DFT results

ilmenite-type ZnSiO3, uniaxially strained by -1.5% along [1-100] by r2SCAN meta-GGA => atomic volume 8.9 Å³/atom; vs observed: unstrained ZnSiO3 (C2/c): volume = 11.05 Å³/atom (diffraction)